First-principles data

## PbTiCl6 (lead titanium chloride) [R3, rhombohedral], +3% biaxial strain in the (0001) plane
GLLB-SC results
calculated E_g (direct): 3.476 eV

## Ge4S2SeTe, freestanding sheet
SCAN results
remark: doubtful: it relaxed to a cell whose proportions differ from the given one's by over 8%
calculated E_g (direct): 1.474 eV

## LaPbAlTiO6 [P42/mmc], -3% biaxial strain in the (001) plane
PBEsol+U results
calculated E_g (direct): 2.384 eV

## GeN8Si2Sn3 [Pm, monoclinic], +1.6% biaxial strain in the (010) plane, other dimensions held
PBE0@PBE results
calculated E_g (direct): 2.850 eV

## CsI [P63/mmc], at 1 GPa
PBE0 results
calculated E_g (direct): 5.590 eV
experiment: CsI (B2 (CsCl-type), Pm-3m) at ambient pressure: band gap 6.3 eV

## LiNaO (lithium sodium oxide) [P4/nmm, tetragonal], -0.8% biaxial strain in the (001) plane
GW (G0W0@LDA) results
calculated E_g (direct): 6.035 eV

## Al6As3PSb2 [Cm, monoclinic], at 8 GPa
DFT (PBE) results
calculated E_g (direct): 0.888 eV

## BGaP2 [P-4m2, tetragonal]
DFT (PBEsol) results
calculated E_g (direct): 0.620 eV

## Al2AsGa2P3 [Amm2, orthorhombic]
GW (G0W0@PBE) results
calculated E_g (direct): 2.099 eV

## cadmium telluride (CdTe), +1% biaxial strain in the (111) plane
B3LYP results
calculated E_g (direct): 1.558 eV
experiment: unstrained CdTe (cubic, F-43m): band gap 1.45 eV

## yttrium tantalate (YTaO4) [P-4m2, tetragonal]
GW (G0W0@PBE) results
calculated E_g (direct): 4.220 eV
experiment: YTaO4 (C2/c): band gap 5.0 eV (transmittance)

## Cl4Ge3P4Zn3 [Imm2, orthorhombic]
DFT (PBE) results
calculated E_g (direct): 0.275 eV

## W2Se3Te [Pmm2]
HSEsol results
calculated E_g (direct): 1.344 eV

## ScInAlN3 (scandium indium aluminum nitride) [I4mm, tetragonal]
DFT-LDA results
calculated E_g (direct): 0.848 eV

## pyrite iron disulphide
r2SCAN meta-GGA results
calculated E_g (direct): 0.990 eV

## Ta3VO10 (tantalum vanadium oxide) [Amm2, orthorhombic], +1.6% biaxial strain in the (001) plane, other dimensions held
DFT (PBEsol) results
calculated E_g (direct): 1.852 eV